monoclinic double perovskite Sr2NiTeO6 by PET-OMat-S (machine-learned potential) → volume per atom 12.9 Å3/atom; vs measured: volume 12.33 Å³/atom (diffraction)
orthorhombic GeS (Pnma) by rVV10 → volume per atom 22.2 Å3/atom; vs measured: volume 20.48 Å³/atom (diffraction)
AlN (F-43m) by DFT-LDA → volume per atom 10.2 Å3/atom; vs measured: AlN (P63mc): volume 10.43 Å³/atom (diffraction)
WTeO6 (P4/mmm), at 10 GPa by DFT (PBEsol) (remark: doubtful: the gap is so narrow that the bands may be crossed or inverted) → calculated band-gap energy 0.07 eV
Sn2ZrTiO6 (Pmm2) by SevenNet-l3i5 (machine-learned potential) → lowest zone-center optical phonon frequency (negative if imaginary) -80.10 cm⁻¹
InAl2N3 (Cmc2_1) by PBEsol+D3 → calculated band-gap energy 1.60 eV
CdHgS2 (P3m1) by PET-OMat-S (machine-learned potential) → incompressibility 51 GPa
GeSi3C4 (Pmm2), -3% biaxial strain in the (001) plane, other dimensions held by GFN1-xTB (tight binding) → DOS within ~0.2 eV of EF 0.352 states/eV per atom, strain energy per atom 22.58 meV/atom, mean in-plane stress σ∥ (positive = tensile) -5.428 GPa
LiAlS2 (P3m1), +1.5% biaxial strain in the (0001) plane by PET-OMat-S (machine-learned potential) → strain energy per atom 3.067 meV/atom, mean in-plane stress σ∥ (positive = tensile) 1.685 GPa
GeTaNbO6 (P4_2nm) by HSE06@PBE → calculated direct band gap 2.100 eV
MnFeCo2 (Cmm2) by PET-OMat-S (machine-learned potential) → GH 40.76 GPa, Young's modulus (Voigt–Reuss–Hill average) 110.7 GPa
Sc4GeO8 (C2/m) by DFT (PBE) → ΔHf -3.02 eV/atom